First-principles data

TaGa2Al (I4/mmm) / PET-OMat-S (machine-learned potential) (remark: without LO-TO splitting) / highest-frequency Γ mode without LO–TO splitting 331 1/cm
trigonal Mo₂Sn₂PtS₁₀ (P3̄m1, #164) / r²SCAN+rVV10 (remark: without LO-TO splitting) / highest-frequency Γ mode without LO–TO splitting 396 1/cm
tetragonal SrAgO₂ (P4/mmm, #123), +0.8% uniaxial deformation along [001] / SevenNet-l3i5 (machine-learned potential) (remark: without LO-TO splitting) / highest-frequency Γ mode without LO–TO splitting 531 1/cm
rhombohedral CaZrBi₂ (R3̄m, #166) / DFT-PBEsol (remark: without LO-TO splitting) / highest-frequency Γ mode without LO–TO splitting 183 1/cm
rhombohedral Bi₂AsS (R3̄m, #166) / DFT-HSE06 (remark: without LO-TO splitting) / highest-frequency Γ mode without LO–TO splitting 168 1/cm
orthorhombic Ta₂HfSi₆ (C222, #21) / PET-OMat-S (machine-learned potential) (remark: without LO-TO splitting) / highest-frequency Γ mode without LO–TO splitting 386 1/cm
tetragonal SrLa₂S₂F₄ (I4/mmm, #139), (001)-plane biaxial strain: -1% / DFT-r2SCAN (remark: without LO-TO splitting) / highest-frequency Γ mode without LO–TO splitting 384 1/cm
orthorhombic lead monoxide (PbO) (Pnma, #62), (100) in-plane biaxial strain of -3%, no out-of-plane cell relaxation / r²SCAN+rVV10 (remark: without LO-TO splitting) / highest-frequency Γ mode without LO–TO splitting 531 1/cm
HfMoS3Te (P3m1), at 1 GPa / rVV10 (remark: without LO-TO splitting) / highest-frequency Γ mode without LO–TO splitting 411 1/cm
rhombohedral Sn₅SSe₃Te (R3m, #160), +1.5% uniaxial deformation along [0001] / SevenNet-l3i5 (machine-learned potential) (remark: without LO-TO splitting) / highest-frequency Γ mode without LO–TO splitting 201 1/cm
Li3YP2 (P-3m1) / DFT-PBEsol (remark: without LO-TO splitting) / highest-frequency Γ mode without LO–TO splitting 489 1/cm
tetragonal Ag₂Zn (I4/mmm, #139), (100)-plane biaxial strain: +2.4% / DFT-r2SCAN (remark: without LO-TO splitting) / highest-frequency Γ mode without LO–TO splitting 163 1/cm
orthorhombic ordered Hf₀.₅Zr₀.₅O₂ (Pmmn, #59), +1.5% shear, axes [010] and [100] / DFT-r2SCAN (remark: without LO-TO splitting) / highest-frequency Γ mode without LO–TO splitting 669 1/cm
RbNa2CuS2 (I4/mmm) / PBEsol+D3(BJ) (remark: without LO-TO splitting) / highest-frequency Γ mode without LO–TO splitting 452 1/cm
MgZrO3 (R-3) / DFT-r2SCAN (remark: without LO-TO splitting) / highest-frequency Γ mode without LO–TO splitting 662 1/cm
orthorhombic BaSr₃H₄P₄ (Imm2, #44) / PET-MAD-S 1.6 (machine-learned potential) (remark: without LO-TO splitting) / highest-frequency Γ mode without LO–TO splitting 2503 1/cm
trigonal Sn₃S₂Se₄ (P3̄m1, #164), (0001)-plane biaxial strain: +4.5% / DFT (LDA) (remark: doubtful: it relaxed to a cell whose proportions differ from the given one's by over 8%; without LO-TO splitting) / highest-frequency Γ mode without LO–TO splitting 276 1/cm
CdHg3S2Te2 (R3m) / DFT-PBEsol (remark: without LO-TO splitting) / highest-frequency Γ mode without LO–TO splitting 264 1/cm
hexagonal tantalum diarsenide (TaAs₂) (P6₄22, #181) / DFT-r2SCAN (remark: without LO-TO splitting) / highest-frequency Γ mode without LO–TO splitting 211 1/cm [measured: TaAs2 (C2/m): highest zone-centre phonon 286 cm⁻¹ (by Raman scattering, on a single crystal)]
trigonal Pb₄Cd₂Se₅Te (P3̄m1, #164) / MACE-MPA-0 (machine-learned potential) (remark: without LO-TO splitting) / highest-frequency Γ mode without LO–TO splitting 166 1/cm
tetragonal LiAgIn₂S₄ (I4̄, #82) / DFT-r2SCAN (remark: without LO-TO splitting) / highest-frequency Γ mode without LO–TO splitting 351 1/cm
trigonal BaSrZn₂Sn₂ (P3̄m1, #164) / DFT-r2SCAN (remark: without LO-TO splitting) / highest-frequency Γ mode without LO–TO splitting 181 1/cm
hexagonal KBeAs (P6̄m2, #187), using the KBeP cell parameters / DFT-r2SCAN (remark: without LO-TO splitting) / highest-frequency Γ mode without LO–TO splitting 630 1/cm
B4N2PAs (P3m1) / DFT-PBEsol (remark: without LO-TO splitting) / highest-frequency Γ mode without LO–TO splitting 988 1/cm
BaAu3In (I4mm) / DFT-HSE06 (remark: without LO-TO splitting) / highest-frequency Γ mode without LO–TO splitting 149 1/cm
Zr4RuCu (Cmmm), +0.5% biaxial strain in the (100) plane / DFT-r2SCAN (remark: without LO-TO splitting) / highest-frequency Γ mode without LO–TO splitting 227 1/cm
tetragonal MgRh₂NiC (P4/mmm, #123), (110)-plane biaxial strain: -2.4% / HISS (remark: without LO-TO splitting) / highest-frequency Γ mode without LO–TO splitting 580 1/cm
monoclinic NaRbBi₂S₄ (C2, #5) / DFT-HSE06 (remark: without LO-TO splitting) / highest-frequency Γ mode without LO–TO splitting 298 1/cm
monoclinic P₂Te₅ (C2/m, #12) / rVV10 (remark: without LO-TO splitting) / highest-frequency Γ mode without LO–TO splitting 266 1/cm
orthorhombic Ti₄Ru₃Cu (Pmmm, #47), using the Ti₄Co₃Cu cell parameters / PET-OMat-S (machine-learned potential) (remark: without LO-TO splitting) / highest-frequency Γ mode without LO–TO splitting 330 1/cm
tetragonal Ir₂Si (I4/mmm, #139), using the Pt₂Si cell parameters / DFT-r2SCAN (remark: without LO-TO splitting) / highest-frequency Γ mode without LO–TO splitting 350 1/cm
monoclinic divanadium pentasulfide (V₂S₅) (P2₁/m, #11), (001) in-plane biaxial strain of +1%, no out-of-plane cell relaxation / rVV10 (remark: without LO-TO splitting) / highest-frequency Γ mode without LO–TO splitting 529 1/cm